First-principles data

r²SCAN gives Ta3SBr7 (Cm) (-3% uniaxial strain along [010]) a theoretical minimum vertical band gap of 0.916 eV. DD-r2SCANH predicts that ramsdellite-type titanium dioxide (under uniaxial strain of +3% in the [010] direction) has a theoretical minimum vertical band gap of 4.502 eV. When unstrained TiO2 (anatase, I41/amd) is measured, the smallest direct gap is 3.5 eV. PBEsol gives Zn3SeTe2 (C222, no. 21) (under biaxial strain of -0.75% in the (001) plane) a theoretical minimum vertical band gap of 0.522 eV. r²SCAN predicts that WSnO4 (Pnna) has a theoretical minimum vertical band gap of 1.373 eV. Experimentally, WSnO4 (β, P213) has an optical gap of 2.91 eV (powder, microcubes). HSE06 gives ZrSi5C6 (P-4m2, no. 115) a theoretical minimum vertical band gap of 1.556 eV. HSE06 predicts that In2GaN3 (P-4m2, no. 115) has a theoretical minimum vertical band gap of 1.024 eV. HSE06 gives BaGa2P2O7 (R32, no. 155) (remark: doubtful: the cell's symmetry or starting geometry may have kept it from a lower structure) a theoretical minimum vertical band gap of 4.508 eV and a direction-averaged hole mass m_h (harmonic mean) of 1.123 m_e. HSEsol gives NaYSn2O6 (P4/mmm) a theoretical minimum vertical band gap of 4.115 eV. r2SCANh gives Al4CO4 (Cmc21) (+1% uniaxial strain along [100]) a theoretical minimum vertical band gap of 5.139 eV and a 50th-percentile optical transition energy of 10.53 eV. r2SCAN+D3(BJ) predicts that selenium (Cmme, no. 67) has a theoretical minimum vertical band gap of 0.752 eV. Measurements on Se (P3221) find a smallest direct gap of 1.95 eV (at an unstated temperature). HSE06 predicts that CN (Pnnm) has a theoretical minimum vertical band gap of 6.127 eV and a direction-averaged hole mass m_h (harmonic mean) of 0.596 m_e. LC-ωPBE gives ZnBe2S3 (Cc, no. 9) a theoretical minimum vertical band gap of 9.170 eV and a 50th-percentile optical transition energy of 13.09 eV.